Within GW (G0W0 from r2SCAN), Na3HF2 (space group Immm) (-1.6% [001] uniaxial strain) is found to have a computed Eg^dir of 9.389 eV. Within r²SCAN, In2GaAlAs4 (space group P3m1) (remark: without LO-TO splitting) is found to have an ω_max(Γ) of 361 cm-1. Within GGA-PBEsol, AgSbSn2 (space group P4/mmm) (remark: doubtful: differences from other cells or methods may come from unequal k-meshes, smearings or other settings) is found to have a minimum optical phonon frequency ω_min at the Γ point (imaginary modes negative) of 14.41 cm-1. CsKH2 (space group R3m) was studied in r²SCAN, where its minimum optical phonon frequency ω_min at the Γ point (imaginary modes negative) equals 56.72 cm-1, its average electronic part of the relative permittivity equals 2.817, its long-wavelength index of refraction (isotropic average) equals 1.679 and its birefringence Δn (ne − no) equals 0.024. HgZn4S5 (space group I-4) (+1.6% biaxial strain in the (001) plane) was studied in GGA-PBEsol (remark: doubtful), where its ε(0) equals 11. AuSbS2 (space group Pnma) was studied in optB88-vdW, where its electron band mass equals 0.59 m_e. LiBaTlSb2 (space group I-4m2) was studied in MACE-MPA-0 (machine-learned potential), where its average volume per atom equals 32 Å^3/atom. Sn3S3Se2Te (space group P3m1) was studied in LDA (remark: doubtful: it includes the strain energy of another functional's geometry), where its E_f equals -0.3 eV per atom. Cd3Zn2Se3STe (space group Cm) was studied in HSE, where its a-axis lattice constant equals 22.16 Å, its b-axis length equals 4.226 Å, its lattice constant c equals 5.950 Å, its calculated density equals 5.348 g/cc, its ⟨dNN⟩ equals 2.518 Å and its lattice parameter β (conventional cell) equals 105.5 °. Within HISS, ZrIr2Co (space group C2/m) is found to have a density of states N(E) averaged over approximately EF ± 0.4 eV of 0.451 states/eV per atom. Within PET-OMat-S (machine-learned potential), Co4Ni (space group Immm) (+2.4% isotropic strain within the (100) plane) is found to have an average volume per atom of 11 Å^3/atom. V2PdCuS4 (space group P-3m1) was studied in PET-MAD-S 1.6 (machine-learned potential) (remark: without LO-TO splitting), where its ω_max(Γ) equals 496 cm-1. Within DSH, Ba4As2HBr (space group R-3m) (+3% isotropic strain within the (0001) plane) is found to have a computed Eg of 2.6 eV. Ca2STe (space group R3m) was studied in HSE, where its computed Eg^dir equals 3.152 eV. Within GGA-PBEsol, Ta3NbAs4 (space group C2) is found to have a Voigt–Reuss–Hill shear modulus of 106.4 GPa, a Hill Young's modulus EH of 268.5 GPa, a maximum phonon frequency at Γ (simulation cell) of 296.8 cm-1, a formation energy referenced to the I41md phases of TaAs and NbAs of -1.489 meV atom⁻¹, a polycrystalline Poisson's ratio ν (Hill average) of 0.262 and a polycrystalline P-wave velocity of 5.381 km s⁻¹. Mg2Al3InO8 (space group Cm) was studied in GGA-PBEsol, where its ε(0) equals 17. AcLaTl2Se3S (space group Pm) was studied in optB86b-vdW, where its harmonic average of the effective mass of holes over crystal directions equals 0.376 m_e. Within r2SCAN+D3(BJ), PO2 (space group C2) (remark: without LO-TO splitting) is found to have an ω_max(Γ) of 929 cm-1. Within r2SCAN+rVV10, SrNiPtZn2 (space group Cmcm) is found to have an E_f of -0.4 eV per atom. LiCdPS4 (space group I-4) (fixed LiCdPSe4 cell) was studied in WC, where its computed Eg^dir equals 2.973 eV. Nb3WO8 (space group Pm-3m) (+2.4% [111] uniaxial strain) was studied in r2SCAN+SOC, where its density of states N(E) averaged over approximately EF ± 0.4 eV equals 1.074 states/eV per atom, its strain energy Es equals 2.524 meV atom⁻¹ and its uniaxial stress (+ tensile, − compressive) equals 3.930 GPa. Within HSE, Al4NP2Sb (space group P-4m2) (remark: without LO-TO splitting) is found to have an ω_max(Γ) of 505 cm-1. KTlI2 (space group R3m) was studied in GGA-PBEsol (remark: without LO-TO splitting), where its ω_max(Γ) equals 110 cm-1. Sn2HfGeN4 (space group Cm) was studied in OFR2, where its E_f equals -0.5 eV per atom. WMo3 (space group Immm) was studied in HSE, where its minimum optical phonon frequency ω_min at the Γ point (imaginary modes negative) equals 137.3 cm-1. BaSr3Mg2As4 (space group Cm) was studied in GGA-PBEsol (remark: doubtful), where its electron band mass equals 0.16 m_e. Within SOGGA11, WMo5Al2 (space group P-4m2) is found to have a density of states N(E) averaged over approximately EF ± 0.2 eV of 0.460 states/eV per atom. Within r²SCAN, tetragonal zircon bismuth vanadium tetraoxide (remark: without LO-TO splitting) is found to have an ω_max(Γ) of 877 cm-1. As measured, it has a highest zone-centre phonon of 858 cm⁻¹ (Raman). NiAl4 (space group I4/mmm) was studied in r²SCAN, where its density of states N(E) averaged over approximately EF ± 0.2 eV equals 0.307 states/eV per atom. Within MACE-MPA-0 (machine-learned potential), InGa4AlSb6 (space group P3m1) (-3% uniaxial strain along [11-20]) is found to have a minimum optical phonon frequency ω_min at the Γ point (imaginary modes negative) of 26.18 cm-1. Within LDA, In2GaAlP3Sb (space group Cm) is found to have a minimum optical phonon frequency ω_min at the Γ point (imaginary modes negative) of 58.16 cm-1. Within r²SCAN, LaInTe2 (space group R3m) (-2% [11-20] uniaxial strain) (remark: without LO-TO splitting) is found to have an ω_max(Γ) of 136 cm-1.